First-principles data

Task: estimate the r²SCAN result for HfZr4S10 (R-3m, rhombohedral).
Answer: calculated band gap 0.2 eV

Task: estimate the PBE+D3(BJ) result for ZnPbF6 (P4/mmm, tetragonal).
Answer: mean atomic volume 18 Å^3/atom
Experiment gives ZnPbF6 (R-3) a volume of 13.86 Å³/atom (diffraction).

Task: estimate the PBE result for Sn2Si4CGe5 (Cm, monoclinic).
Answer: formation energy 0.3 eV atom⁻¹

Q: What does PBE+U give for NaAgCrF6 (P321, trigonal)?
A: The formation energy is -2.5 eV atom⁻¹.

Q: What does PBEsol give for sphalerite (zinc sulfide)?
A: The mean atomic volume is 19 Å^3/atom.
As measured, it has a volume of 19.84 Å³/atom (diffraction).

Task: estimate the PBEsol result for a 2D sheet of ReSnS4.
Answer: work function φ 5.6 eV

Task: estimate the rVV10 result for 2H-tungsten ditelluride.
Answer: CBM effective mass 0.45 m₀

Q: What does PBEsol give for ScInO3 (R32) (+1.6% uniaxial strain along [11-20])?
A: The energy relative to the unstrained structure is 1.818 meV/atom and the uniaxial tensile stress (negative in compression) is 3.157 GPa.

Task: estimate the rev-vdW-DF2 result for VWS2Se2 (P3m1, trigonal).
Answer: formation energy -0.8 eV atom⁻¹

Task: estimate the PBEsol result for In2BSb3 (Imm2, orthorhombic) (remark: without LO-TO splitting).
Answer: highest optical phonon frequency at Γ 534 1/cm

Task: estimate the PBEsol result for NaWO3 (Pm-3m).
Answer: unit cell dimension a 3.884 Å, ρ_calc 7.224 g cm⁻³ and ⟨dNN⟩ 2.103 Å
When NaWO3 (Pm-3m) is measured, a = 3.84 Å (E2_1 (perovskite type)).

Q: What does r²SCAN give for W2Mn3Si (P6_3/mmc, hexagonal) (FM spin arrangement)?
A: The density of electronic states g(E) within roughly 0.4 eV on either side of the Fermi level is 0.700 states/eV per atom, the degree of spin polarisation around EF is 48.00 % and the largest local spin magnetic moment μ_spin is 1.751 μB.

Task: estimate the r²SCAN result for PdNiGeSi (P4mm, tetragonal) ((100) biaxial strain, ε = -1.6%).
Answer: density of electronic states g(E) within roughly 0.2 eV on either side of the Fermi level 0.267 states/eV per atom

Task: estimate the PBE result for Mn2FePtCu4 (Pmm2).
Answer: density of electronic states g(E) within roughly 0.2 eV on either side of the Fermi level 0.571 states/eV per atom, degree of spin polarisation around EF -25.69 % and largest local spin magnetic moment μ_spin 3.635 μB

Task: estimate the RPBE result for Ti2PtAg (P4/mmm, tetragonal) (remark: doubtful).
Answer: average Fermi velocity 2.752 10⁵ m/s

Q: What does PBEsol give for WN (tungsten mononitride) (P6_3mc, hexagonal)?
A: The unit cell dimension a is 5.675 Å, the c-axis lattice parameter is 5.740 Å, the ρ_calc is 16.42 g cm⁻³, the ⟨dNN⟩ is 2.155 Å, the shortest center-to-vertex distance in the W coordination polyhedron is 2.148 Å and the longest W–X distance (X = first-shell neighbor) is 2.213 Å.
Experiment gives WN (hexagonal, P-6m2) a density of 15940 kg/m³, or 15.94 g/cm³.